* RbAgSb2S4 (C2): HSE06 theoretical band gap 2.0 eV
* orthorhombic silicon diselenide (Ibam): r2SCAN+D4 theoretical band gap 2.1 eV; vs experiment: SiSe2 (phase not stated): band gap 2.4 eV
* indium monosulfide (R-3m), +4.5% [11-20]/[0001] shear strain: HSE06+D3 theoretical band gap 1.7 eV; vs experiment: unstrained InS (Pnnm): band gap 1.9 eV (single crystal, 300 K, optical measurements)
* rock salt silver chloride (Fm-3m): HSEsol theoretical band gap 2.2 eV; vs experiment: band gap 3.2 eV (indirect)
* LuGaTe3 (Cmc21): HSE06+D3(BJ) theoretical band gap 0.9 eV
* BeZn3Te4 (I-42m): HSE06 theoretical band gap 2.7 eV
* Sr2RuAlO6 (Fm-3m): HSE06 (remark: not the ground state) theoretical band gap 1.8 eV
* Sr3Ga2As4 (C2/c): HSE06 theoretical band gap 1.4 eV
* MgPbHg2S4 (Cm), with the lattice vectors of MgCdHg2S4: HSE06 theoretical band gap 0.9 eV
* SrPd2SnP (I4mm): PBEsol theoretical band gap 0.0 eV
* Ag2CdGeSe2Te2 (C2), ε_[010] = +1%, uniaxial: HSE06 theoretical band gap 0.7 eV
* PdPtAuCu2 (Cm): PBEsol+DMFT theoretical band gap 0.0 eV
* GeBi2Se4 (R-3m), under an applied pressure of 1.5 GPa: RS-DDH theoretical band gap 0.5 eV
* In4AlPAs4 (Imm2): DD-PBE0 theoretical band gap 0.6 eV
* Cd2MnI5Cl (Cm): PBEsol+SOC theoretical band gap 1.2 eV
* HfZrSnS6 (Cm), +2% biaxial strain in (001), no Poisson relaxation: evGW0@PBEsol theoretical band gap 1.6 eV
* L12 Pt3Ag (Pm-3m), ε_[110] = +2%, uniaxial: PBEsol theoretical band gap 0.0 eV
* B2 VRu (Pm-3m), +1% biaxial strain in the (110) plane: GW (G₀W₀@PBE) theoretical band gap 0.0 eV; vs experiment: unstrained VRu (CsCl type, Pm-3m): band gap 0 eV (a metal, no gap)
* CsC (P-62m): WC theoretical band gap 2.9 eV
* ZnGaAlS2O2 (C2), -1% biaxial strain in the (001) plane: LDA theoretical band gap 1.2 eV
* Pt2AuAl (P4/mmm): HSE12 theoretical band gap 0.0 eV
* CuPt-ordered Ga2AsSb (R3m), +3% biaxial strain in the (0001) plane: HSE06 theoretical band gap 0.2 eV; vs experiment: unstrained GaAs0.5Sb0.5 (alloy, F-43m): band gap 0.81 eV
* B2 iron monosilicide, under an applied pressure of 9 GPa: TM theoretical band gap 0.0 eV; vs experiment: FeSi (phase not stated) at ambient pressure: band gap 0.05 eV (100 to 170 K, transport gap from intrinsic conductivity, intrinsic conductivity Arrhenius fit)
* ordered Mg0.5Cd0.5Se (P-4m2): r2SCANh theoretical band gap 2.6 eV